{"compound": "trigonal TlNi3ScHf3Te8", "space_group": "P3m1, No. 156", "method": "r2SCAN meta-GGA", "K0 [GPa]": 22}
{"compound": "ScHS", "space_group": "P42mc", "method": "r2SCAN meta-GGA", "K0 [GPa]": 112}
{"compound": "tetragonal CrNb2O6", "space_group": "P4_2/mnm, No. 136", "method": "r2SCAN meta-GGA", "K0 [GPa]": 240}
{"compound": "monoclinic Ga7BN8", "space_group": "Cm, No. 8", "method": "r2SCAN meta-GGA", "K0 [GPa]": 209}
{"compound": "BiIrTe6", "space_group": "R-3", "method": "r2SCAN meta-GGA", "K0 [GPa]": 31}
{"compound": "tetragonal MgNi", "space_group": "P4/mmm, No. 123", "method": "r2SCAN meta-GGA", "K0 [GPa]": 99}
{"compound": "hexagonal Mn3Bi2Sb", "space_group": "P6_3/mmc, No. 194", "method": "r2SCAN meta-GGA", "K0 [GPa]": 49}
{"compound": "tetragonal Ti5Si3", "space_group": "I4/mcm, No. 140", "method": "DFT (PBEsol)", "K0 [GPa]": 153, "experiment": "Ti5Si3 (P63/mcm): bulk modulus 140 GPa (single crystal, Hill average of elastic constants measured by resonance)"}
{"compound": "LaBi3Ge3Se9S3", "space_group": "R3c", "method": "r2SCAN meta-GGA", "K0 [GPa]": 33}
{"compound": "tetragonal Te5Se", "space_group": "I4/mmm, No. 139", "method": "r2SCAN+rVV10", "K0 [GPa]": 58}
{"compound": "hexagonal ScReC2", "space_group": "P6_3/mmc, No. 194", "method": "r2SCAN meta-GGA", "K0 [GPa]": 289}
{"compound": "monoclinic WAs2", "space_group": "C2/m, No. 12", "method": "r2SCAN+rVV10", "K0 [GPa]": 165}
{"compound": "BaCu9Au4", "space_group": "I4/mcm", "method": "r2SCAN meta-GGA", "K0 [GPa]": 115}
{"compound": "tetragonal Sr3WO6", "space_group": "I4_1/a, No. 88", "method": "r2SCAN+U", "K0 [GPa]": 106}
{"compound": "tetragonal MnTiN2", "space_group": "I-42d, No. 122", "method": "r2SCAN meta-GGA", "K0 [GPa]": 151}
{"compound": "orthorhombic KBaP", "space_group": "Pnma, No. 62", "method": "r2SCAN+rVV10", "K0 [GPa]": 27}